Simulation summary

[HSE06@PBE] alpha-LiH2N (I-4), under 4 GPa pressure: calculated smallest direct gap = 5.502 eV
[SCAN] zinc-blende tin monocarbide (F-43m): calculated smallest direct gap = 0.933 eV
[PBE] eskolaite (chromium sesquioxide), biaxial ε_∥ = +1%, (11-20) plane: calculated smallest direct gap = 1.805 eV [measured: Cr2O3 (corundum, R-3c): smallest direct gap = 3.2 eV (film, 300 K, UV-Vis-IR absorption)]
[HSE06@PBE] SbIn3O6 (R3): calculated smallest direct gap = 2.602 eV
[GW (G0W0@PBE)] InGaAl2O6 (R3), biaxial ε_∥ = +2.4%, (0001) plane: calculated smallest direct gap = 4.406 eV
[LDA] In2Ga2AlN5 (Imm2), biaxial ε_∥ = +1%, (001) plane: calculated smallest direct gap = 0.919 eV
[HSE06@PBE] Al3As2P (Cmc21): calculated smallest direct gap = 2.712 eV
[TPSS] KLaTiO4 (P4/nmm): calculated smallest direct gap = 2.639 eV [measured: band gap = 4.09 eV (powder)]
[PBEsol] Al4PAs2Sb (Cm): calculated smallest direct gap = 0.926 eV
[PBE] zinc-blende GaN (F-43m): calculated smallest direct gap = 1.935 eV [measured: band gap = 3.3 eV (cubic)]
[HSE06] BaCl2 (barium dichloride) (Pnma), biaxial ε_∥ = -0.75%, (100) plane: calculated smallest direct gap = 6.222 eV
[GLLB-SC] NaLi2H3 (P-3m1), +1% uniaxial strain parallel to [11-20]: calculated smallest direct gap = 7.594 eV
[HSE06] HfTiS2Se2, sheet: calculated smallest direct gap = 0.920 eV
[HSE06@PBE] GaAl2As3 (P3m1), +1.6% axial strain along [1-100] at fixed cross-section: calculated smallest direct gap = 1.707 eV
[PBEsol] Sr3O2Se (P-3m1): calculated smallest direct gap = 1.837 eV
[PBEsol] GeSi5 (C2/m), biaxial ε_∥ = +1.2%, (100) plane (remark: doubtful: the gap is so narrow that the bands may be crossed or inverted): calculated smallest direct gap = 0.324 eV
[HSE06@PBE] Cd4SbB3O10 (Cm), -1% biaxial strain in the (010) plane: calculated smallest direct gap = 4.062 eV
[HSE06@PBE] TlAlZr2O6 (Amm2): calculated smallest direct gap = 4.164 eV
[GW (G0W0@PBE)] LiAgTe (F-43m): calculated smallest direct gap = 1.437 eV
[HSE06@PBE] HgPSe2S, sheet: calculated smallest direct gap = 2.351 eV
[HSE06@PBE] W3MoS8, sheet, +1% in-plane uniaxial strain perpendicular to the shortest lattice vector: calculated smallest direct gap = 2.342 eV
[HSE06] CdZnCl4, sheet: calculated smallest direct gap = 5.721 eV
[r2SCAN] CdSnMgO3 (P4mm): calculated smallest direct gap = 1.454 eV
[r2SCAN+rVV10] HfSnO4 (P-4m2), under 15 GPa pressure: calculated smallest direct gap = 3.088 eV